Computed values

Hf₂TiWAl₃ in No. 183 was studied in r2SCAN, where its compression modulus equals 146 GPa.
Within r2SCAN+rVV10, GaAlGeSiAs₂ in No. 186 is found to have an average volume per atom of 22.1 Å3/atom.
SrZn₂P₂ in No. 164 was studied in r2SCAN, where its average volume per atom equals 20.5 Å3/atom.
A (112̄1)-oriented surface of MoZn₂ in No. 194 was studied in r2SCAN, where its γ_surf equals 2.08 J/m².
Within r2SCAN, PdGaO2 in R-3m is found to have a modulus of elasticity in shear of 79 GPa and an elastic modulus of 208 GPa.
Within a model fitted to full electron-phonon transport (PBEsol, on bands fitted to HSE06's, with spin-orbit coupling), AgAlSi₂As₄ in No. 82 (carriers: holes) is found to have a maximum power factor S²σ with holes as carriers of 25 μW/(cm K²).
Within r2SCAN, a (112̄0)-oriented surface of Ge₂TeSe in No. 160 is found to have a γ_surf of 0.32 J/m².
Within HSE06, Ba₃Hf₃Si₂O₁₃ in No. 189 is found to have a computed band-gap energy of 5.99 eV.
AgCu₂TaTeSe₃ in No. 8 (gap: HSE06, wavelength: 193, period: 100, width: 30, height: 150) was studied in r2SCAN with the gap of HSE06, with independent particles, where its refractive index n of the film at 193 nm equals 2.20 and its imaginary refractive index k of the film at 193 nm equals 1.31.
A (001)-oriented surface of AgHg₂AlTe₄ in No. 121 was studied in r2SCAN+rVV10, where its γ_surf equals 0.24 J/m².
rhombohedral Lu₆MoO₁₂ in No. 148 was studied in r2SCAN, where its average volume per atom equals 12.8 Å3/atom.
Measurements on BP (F-43m) find a smallest direct gap of 4.25 eV (film, photo- and electroreflectance). Measurements on BP (cubic, F-43m) find a density of 2.97 g/cm³. Within HSE06, boron monophosphide (BP) in No. 186 is found to have a computed direct gap Eg^dir of 3.83 eV, a mass density of 3.00 g/cc and an E_compound − E_competing phases of -301 meV atom⁻¹.
Within r2SCAN, KBe₂Bi₂ in No. 139 is found to have a formation energy from the elements of -0.03 eV atom⁻¹.
InGeS3 in P-31m was studied in ensemble Monte Carlo (on r2SCAN's valleys corrected by HSE06), where its electron drift velocity reduction from E_peak to 2E_peak equals 33 %, its electron peak velocity v_peak equals 1.45 10⁷ cm/s, its electric field to reach 90% of the maximum electron drift velocity equals 47 kV/cm, its Monte Carlo electron mobility along the field equals 350 cm² V⁻¹ s⁻¹, its field E_peak of maximum electron drift velocity equals 62 kV/cm and its average electron energy at 100 kV/cm equals 0.505 eV.
GaAlSb2 in P-4m2 was studied in HSEsol, where its computed band-gap energy equals 1.06 eV.
In the lab, SiO2 (P42/mnm) shows an optical gap of 8.75 eV (single crystal, 290 K, optical absorption threshold) and a density of 4.289 g/cm³ (stishovite). Within HSE06, stishovite (SiO2) in P42/mnm is found to have a computed direct gap Eg^dir of 7.77 eV and a mass density of 4.29 g/cc.